Computed values

| Formula | Space group | System | Theory | Remark | Result | expt. |
|---|---|---|---|---|---|---|
| Be3ZnS3Se | R3m | - | BEEF-vdW | - | V/N 17 Å³/atom | - |
| MgZnGe | F-43m | - | PBEsol | without LO-TO splitting | highest optical phonon frequency at Γ 233 cm^-1 | - |
| monoclinic InAl3AsSb3 | Cm | - | BLYP | - | calculated energy gap 0.5 eV | - |
| tetragonal VPd2Au | P4/mmm | +1.5% uniaxial strain parallel to [100] | rSCAN | - | DOS within ~0.2 eV of EF 0.843 states/eV per atom; mean magnitude of the group velocity on the Fermi surface 4.198 10⁵ m/s | - |
| orthorhombic magnesium tungsten oxide | Cmcm | - | HSE06 | - | calculated lowest direct band-gap energy E_dir 6.372 eV | MgWO4 (wolframite, P2/c): band gap = 4.06 eV (direct, optical absorption) |
| tetragonal CuGa3P2S2 | P-4m2 | - | PBEsol | - | bulk elastic modulus 86 GPa | - |
| 1T-platinum ditelluride | - | - | PBEsol | - | V/N 24 Å³/atom | volume = 24.43 Å³/atom (diffraction) |
| hexagonal VMo3N4 | P-6m2 | sheared by +3.6% between the [0001] and [1-100] axes | PBEsol | - | DOS within ~0.2 eV of EF 0.364 states/eV per atom; E(ε) − E(0) 9.687 meV atom⁻¹; σ_shear 9.161 GPa | - |
| monoclinic KAgMgS2 | P2/c | - | r2SCAN | - | V/N 25 Å³/atom | - |
| hexagonal Ga2Sb | P63/mmc | - | optB86b-vdW | doubtful | DOS within ~0.2 eV of EF 0.415 states/eV per atom | - |
| monoclinic K2CdBr3Cl | Cm | - | LAK | - | calculated energy gap 3.8 eV | - |
| monoclinic Tl2SnPbSe3 | Cm | - | HSE06 | - | calculated lowest direct band-gap energy E_dir 0.984 eV; hole effective mass mh* harmonically averaged over directions 0.185 m_e | - |
| InGaAlN3 | Cm | - | r2SCAN | - | V/N 12 Å³/atom | - |
| Mg2Sn2P3As | C2 | +0.75% biaxial strain in the (001) plane | PBEsol+D3(BJ) | - | V/N 25 Å³/atom | - |
| B3 lithium chloride | - | - | HSE06+BSE | - | binding energy of the lowest zero-momentum exciton 1.091 eV; spectral position of the lowest-energy bright exciton 6.289 eV; refractive index n at 589 nm with electron-hole interaction 1.759 | LiCl (Fm-3m): refractive index = 1.662 (at 589.3 nm, immersion method) |
| Cs2KNaOI2 | Immm | - | HLE16 | doubtful | hole effective mass mh* harmonically averaged over directions 4.773 m_e | - |
| rhombohedral LuScB2O6 | R-3 | +0.5% uniaxial strain parallel to [0001] | CAM-B3LYP | - | V/N 11 Å³/atom | - |
| monoclinic RbTlS5 | Cm | - | LDA | doubtful | electron effective mass m* 0.57 m_e | - |
| tetragonal SrMgSn2Al | I-4m2 | - | BEEF-vdW | - | (ρλ)_c 14.10 10⁻¹⁶ Ω m² | - |
| orthorhombic NbW2TiC4 | Cmm2 | - | HSE12s+SOC | - | V/N 11 Å³/atom | - |
| orthorhombic Y2Si3 | Imm2 | - | r2SCAN | - | heat of formation -0.7 eV/atom | - |
| CsRbAuAs | Ama2 | - | PBEsol | - | hole effective mass mh* harmonically averaged over directions 1.584 m_e; GH 6.72 GPa; aggregate Young's modulus Y (VRH) 18.00 GPa; highest zone-center phonon frequency of the computed cell 207.5 cm^-1; Hill-averaged Poisson ratio 0.338; polycrystalline longitudinal sound velocity 2.131 km/s | - |
| rhombohedral Zr6CSb | R-3 | - | HSE06 | - | heat of formation -0.5 eV/atom | - |
| MgNbVO2F8 | Cm | +1.2% uniaxial strain along [100] | DD-PBE0 | - | calculated lowest direct band-gap energy E_dir 7.633 eV | - |